## Ag1 Al1 Fe1 Ni1 (F-43m), at the lattice parameters of RuFeNiAl
DFT (LDA) results
density of states N(E) averaged over approximately EF ± 0.2 eV: 0.958 states/eV per atom
mean Fermi speed: 2.873 10⁵ m/s
spin polarization near the Fermi level: -62.08 %
largest atomic spin magnetic moment: 2.534 Bohr magnetons

## Al3 As2 In2 P3 (R3m), +0.8% (0001) biaxial strain
SCAN results
electron band mass: 0.36 m0

## Ag1 S1 Te1 Y1 (Pmm2), -1% (001) biaxial strain
DFT-PBEsol results
remark: doubtful: the gap is so narrow that the bands may be inverted
electron band mass: 0.58 m0

## Ge1 N8 Si3 Sn2 (Pm), -2% (010) biaxial strain
DFT-PBE results
remark: doubtful
harmonic mean of the directional hole effective masses: 2.147 m0

## As1 Sb3 Se2 Te4 (Pm)
PET-OMat-S+D3(BJ) (machine-learned potential) results
volume per atom: 28.8 Å^3/atom

## B4 Fe2 Mo1 (Immm), uniaxial strain ε = +1.5% along [001]
DFT-PBEsol results
unit cell dimension a: 2.958 Å
unit-cell edge length b: 3.043 Å
lattice constant c: 12.69 Å
D_calc: 7.292 g/cm³
mean nearest-neighbor separation: 1.943 Å
shortest Mo nearest-neighbour distance: 2.320 Å
experiment: B4 Fe2 Mo1 (Immm): a = 2.984, b = 3.128, c = 12.7 Å (diffraction, on the paper's own axes)

## Mg1 S1 Se1 Zn1 (P3m1)
DFT-PBEsol results
D_calc: 3.703 g/cm³
mean nearest-neighbor separation: 2.412 Å
unit cell dimension a: 3.995 Å
lattice constant c: 13.02 Å
⟨d⟩ from the Mg site to its 4 NNs: 2.458 Å

## Al7 As2 P4 Sb1 (Cm)
DFT-PBE results
remark: doubtful
electron band mass: 0.33 m0

## Al2 Co1 Nb1 (P4/mmm)
DFT-PBEsol results
D_calc: 6.060 g/cm³
mean nearest-neighbor separation: 2.710 Å
unit cell dimension a: 3.840 Å
lattice constant c: 3.825 Å
⟨d⟩ from the Nb site to its 12 NNs: 2.712 Å

## Cr1 Ge3 Y1 (P6_3/mmc), ferromagnetic
DFT-r2SCAN results
remark: doubtful: it includes the strain energy of another functional's geometry
enthalpy of formation: -0.37 eV atom⁻¹

## Ag3 Au3 Bi2 (Pm), pressurized to 1.5 GPa
PET-MAD-S 1.6 (machine-learned potential) results
volume per atom: 20.4 Å^3/atom

## ZnO (P42/mnm), +1% biaxial strain in the (001) plane
HSE06@PBE results
calculated energy gap: 2.42 eV
experiment: unstrained ZnO (phase not stated): band gap = 3.37 eV (bulk literature value)

## I2 S1 Sb2 Se1 (Pmn2_1)
PET-MAD-S 1.6+D3(BJ) (machine-learned potential) results
enthalpy of formation: -0.51 eV atom⁻¹

## Hf1 O6 Ru1 Sr2 (I4/m)
SCAN results
density of states N(E) averaged over approximately EF ± 0.2 eV: 0.682 states/eV per atom
largest atomic spin magnetic moment: 0.000 Bohr magnetons

## 1T-HfSe2 (P-3m1)
DFT-PBE results
remark: doubtful: the gap is so narrow that the bands may be inverted
harmonic mean of the directional hole effective masses: 0.367 m0

## In3 La1 (Pm-3m), at the lattice parameters of LuIn3
DFT (LDA) results
lowest q = 0 optical phonon frequency ν_opt (minus sign if imaginary): 98.08 1/cm

## Pt (Fm-3m)
DFT (LDA) results
volume per atom: 14.7 Å^3/atom
experiment: volume = 15.09 Å³/atom (diffraction)

## Mg2Zn5O7 (R3m), at 8 GPa
PET-OMAD-S+D3(BJ) (machine-learned potential) results
volume per atom: 11.0 Å^3/atom

## Mn1 Sn2 (I4/mcm)
LDA (VWN) results
calculated energy gap: 0.00 eV

## In4BSc3N8 (P3m1)
HSEsol results
calculated energy gap: 1.32 eV

## Al1 Ga1 N2 (P3m1), uniaxial strain ε = +3.6% along [1-100]
DFT-PBE results
calculated energy gap: 2.37 eV

## Cs1 La1 O7 P2 (P4/mmm)
SevenNet-l3i5 (machine-learned potential) results
remark: without LO-TO splitting
highest Γ-point phonon frequency: 1140 1/cm

## Hg3 Os4 Si3 (C2/m)
DFT-PBEsol results
enthalpy of formation: 0.15 eV atom⁻¹

## CsCl-type MgAu
RPBE results
volume per atom: 18.7 Å^3/atom
experiment: volume = 17.48 Å³/atom (diffraction)

## PdNi3Ag2Sn2 (Pm)
revPBE results
density of states N(E) averaged over approximately EF ± 0.2 eV: 0.628 states/eV per atom

## W3MoS5Se3 (Pm), at 2 GPa
GFN1-xTB (tight binding) results
calculated energy gap: 1.36 eV

## As3 Ga1 In4 P2 (Imm2)
DFT-PBEsol results
volume per atom: 26.5 Å^3/atom

## Ba5 Li1 O15 V4 (P1)
PBE+U results
unit cell dimension a: 5.748 Å
unit-cell edge length b: 5.763 Å
lattice constant c: 12.24 Å

## N2 Sn1 Ti1 (R-3m)
DFT (LDA) results
density of states N(E) averaged over approximately EF ± 0.2 eV: 0.165 states/eV per atom
mean Fermi speed: 2.726 10⁵ m/s

## Al1 As2 In2 Sb1 (Imm2)
DFT-HSE06 results
calculated smallest direct gap: 1.001 eV

## InLiO (P4/mmm), -0.75% biaxial strain in the (001) plane
DFT-PBEsol results
volume per atom: 13.1 Å^3/atom

## Pb1 Si6 Sn1 (R3m)
DFT (LDA) results
lowest q = 0 optical phonon frequency ν_opt (minus sign if imaginary): 61.50 1/cm